B3 beryllium monosulfide, +2% [110] uniaxial strain by r2SCAN -> atomic volume 14.6 A^3/atom
PbZn2Te3 (Imm2) by PBEsol -> atomic volume 33.0 A^3/atom
monoclinic magnesium molybdate (C2/c) by DD-PBE0 -> computed minimum vertical band gap 5.066 eV [experiment: MgMoO4 (C2/m): optical gap 4.97 eV (the energy at which the edge's Urbach tails converge, from 100 to 500 K, by optical absorption, on a single crystal)]
monoclinic SnAuAgPd3 (Pm) by MACE-MPA-0 (machine-learned potential) -> atomic volume 17.0 A^3/atom
tetragonal NiPt2Ta (I-4m2) by PBEsol (remark: without LO-TO splitting) -> ω_max(Γ) 203 cm-1
cubic BiSnAg (F-43m) by PBEsol -> lattice constant a 6.830 angstrom, calculated density 9.081 g/cc, mean nearest-neighbour (NN) spacing 2.957 angstrom
orthorhombic MoMg3As4 (Pmn2_1) by HISS+SOC (remark: without LO-TO splitting) -> ω_max(Γ) 327 cm-1
monoclinic ZnIn (C2/m) by PBEsol -> atomic volume 20.1 A^3/atom
TiTaZnC (R3m) by PET-MAD-S 1.6 (machine-learned potential) -> formation energy -0.58 eV/atom
monoclinic Y4N2S2Se (C2/m) by r2SCAN+SOC (remark: doubtful: it includes the strain energy of another functional's geometry) -> formation energy -2.20 eV/atom
TiAl2 (Cmmm), -2% biaxial strain in the (100) plane by r2SCAN (remark: without LO-TO splitting) -> ω_max(Γ) 384 cm-1
cubic FeSrCs2O6 (Fm-3m) by PET-OMat-S (machine-learned potential) (remark: not the ground state; without LO-TO splitting) -> ω_max(Γ) 556 cm-1
PtTiNb2S8 (P3m1), +1.2% biaxial strain in the (0001) plane by r2SCAN+D3(BJ) (remark: without LO-TO splitting) -> ω_max(Γ) 392 cm-1
ZrAgGa (F-43m) by PBEsol (remark: without LO-TO splitting) -> ω_max(Γ) 208 cm-1
half-Heusler SnAuSc, -1% [001] uniaxial strain by r2SCAN -> atomic volume 22.5 A^3/atom [experiment: unstrained SnAuSc (F-43m): volume 22.04 Å³/atom (diffraction)]
monoclinic SbSeCl (C2/m), +1% (100) biaxial strain by r2SCAN+rVV10 -> total energy per atom referenced to zero strain 0.802 meV/atom, average in-plane stress (tensile positive) 0.469 GPa